Simulation summary

PBEsol predicts that MnNiCa3O6 in R-3c, #167 ((11-20)-plane biaxial strain: -3.6%) (remark: not the ground state; doubtful: two programs disagree under PBEsol) has a power reflection coefficient at 589 nm of 18.89 % and a n(589 nm) of 2.519.

optPBE-vdW gives TaFeGa5 in P4/mmm (-0.75% biaxial strain in the (001) plane) a power reflection coefficient at 589 nm of 51.83 %, a n(589 nm) of 3.326, an extinction coefficient at 589 nm of 2.984, a n(193 nm) of 1.213 and an extinction coefficient at 193 nm of 3.043.

r2SCAN+D3(BJ) predicts that GaAlNBi in Pmn21 has a power reflection coefficient at 589 nm of 48.65 %, a n(589 nm) of 2.087, an extinction coefficient at 589 nm of 2.594, a n(193 nm) of 1.305 and an extinction coefficient at 193 nm of 1.861.

OFR2 predicts that Pt4Cu2InGa in I4/mmm has a power reflection coefficient at 589 nm of 57.96 %, a n(589 nm) of 2.890, an extinction coefficient at 589 nm of 3.516, a n(193 nm) of 1.802 and an extinction coefficient at 193 nm of 1.982.

PBEsol gives HfCdF6 in P4/mmm, #123 (biaxially strained by -2.25% in the (001) plane, cell otherwise fixed) (remark: doubtful: the smearing may have much effect on the result) a power reflection coefficient at 589 nm of 2.144 %, a n(589 nm) of 1.343 and an extinction coefficient at 589 nm of 0.011.

r²SCAN predicts that ScPbIO6 in P312 has a power reflection coefficient at 589 nm of 13.54 %, a n(589 nm) of 2.165, a n(193 nm) of 2.269 and an extinction coefficient at 193 nm of 0.875.

LDA gives Cu2CaAs2 in P4/nmm, #129 a power reflection coefficient at 589 nm of 43.01 %, a n(589 nm) of 3.479, a n(193 nm) of 1.759 and an extinction coefficient at 193 nm of 2.174.

PBEsol gives In2Ba3O6 in I4/mmm, #139 ((001)-plane biaxial strain: -0.8%) (remark: doubtful) a power reflection coefficient at 589 nm of 13.32 %.

rMS-RPBEl predicts that GaAl2N2As in I4mm, #107 (remark: doubtful: the result may have an error that comes from the set-up or the analysis) has a power reflection coefficient at 589 nm of 17.34 %, a n(589 nm) of 1.866 and an extinction coefficient at 589 nm of 0.903.

TASK predicts that PbMoV2 in Ama2, #40 has a power reflection coefficient at 589 nm of 61.20 %, a n(589 nm) of 3.909, an extinction coefficient at 589 nm of 4.025, a n(193 nm) of 1.802 and an extinction coefficient at 193 nm of 2.152.

EV93 predicts that AuCuK2Cl6 in I4/mmm, #139 (remark: doubtful: the result may have an error that comes from the set-up or the analysis) has a power reflection coefficient at 589 nm of 17.19 %.

BEEF-vdW gives Sn8AuAg in C222, #21 a power reflection coefficient at 589 nm of 76.48 %, a n(589 nm) of 2.354, an extinction coefficient at 589 nm of 5.365, a n(193 nm) of 0.483 and an extinction coefficient at 193 nm of 1.850.

Measurements on unstrained SnCdAs2 (I-42d) find a refractive index of 3.7 (experimental value quoted from a compilation). r²SCAN gives chalcopyrite SnCdAs2 ((110)-plane biaxial strain: +1.5%) a power reflection coefficient at 589 nm of 37.40 %, a n(589 nm) of 3.292, an extinction coefficient at 589 nm of 1.616, a n(193 nm) of 1.274 and an extinction coefficient at 193 nm of 2.220.

LDA gives HfNbGe2 in P-6m2 (at 5 GPa) a power reflection coefficient at 589 nm of 43.65 %, a n(589 nm) of 3.380, an extinction coefficient at 589 nm of 2.192, a n(193 nm) of 1.790 and an extinction coefficient at 193 nm of 1.952.

PBEsol predicts that ScCuRbF6 in P312, #149 (using the RbCuAlF6 cell parameters) has a power reflection coefficient at 589 nm of 4.940 %, a n(589 nm) of 1.572, an extinction coefficient at 589 nm of 0.000, a n(193 nm) of 1.593 and an extinction coefficient at 193 nm of 0.036.

optPBE-vdW predicts that CuPt6Zr in P4/mmm, #123 (at 4 GPa) has a power reflection coefficient at 589 nm of 61.62 %, a n(589 nm) of 4.642, an extinction coefficient at 589 nm of 4.067, a n(193 nm) of 1.369 and an extinction coefficient at 193 nm of 1.883.

SCAN gives Ta2WVC4 in R-3m, #166 a power reflection coefficient at 589 nm of 53.14 %, a n(589 nm) of 2.357, an extinction coefficient at 589 nm of 2.975, a n(193 nm) of 2.210 and an extinction coefficient at 193 nm of 2.336.

HLE17 predicts that 2H-WTe2 in P6_3/mmc, #194 (uniaxial strain ∥ [11-20]: +0.75%) has a power reflection coefficient at 589 nm of 44.39 %, a n(589 nm) of 4.357, an extinction coefficient at 589 nm of 1.625, a n(193 nm) of 1.458 and an extinction coefficient at 193 nm of 1.744.

G0W0+BSE predicts that Al2BiLaO6 in P-3m1, #164 has a power reflection coefficient at 589 nm of 13.70 % and a n(589 nm) of 2.175.

HSE06 predicts that MnMg7O8 in P4/mmm, #123 (uniaxial strain ∥ [110]: -0.5%) has a power reflection coefficient at 589 nm of 6.146 %, a n(589 nm) of 1.659, an extinction coefficient at 589 nm of 0.000, a n(193 nm) of 1.878 and an extinction coefficient at 193 nm of 0.033.

r²SCAN predicts that Ir2HgGa in P42/mmc (remark: doubtful) has a power reflection coefficient at 589 nm of 51.05 %, a n(589 nm) of 3.183, an extinction coefficient at 589 nm of 2.918 and a n(193 nm) of 2.350.

r²SCAN predicts that NbZr2TiN2 in Amm2 has a power reflection coefficient at 589 nm of 49.71 %, a n(589 nm) of 3.263, an extinction coefficient at 589 nm of 2.790, a n(193 nm) of 1.843 and an extinction coefficient at 193 nm of 2.234.

mBEEF gives LaAsS in Pnma, #62 a power reflection coefficient at 589 nm of 39.95 %, a n(589 nm) of 3.448, a n(193 nm) of 1.999 and an extinction coefficient at 193 nm of 1.961.

LAK gives LuY4P5 in I4/m, #87 ((001)-plane biaxial strain: +3%) a power reflection coefficient at 589 nm of 35.61 %, a n(589 nm) of 3.455, an extinction coefficient at 589 nm of 1.272, a n(193 nm) of 1.981 and an extinction coefficient at 193 nm of 2.038.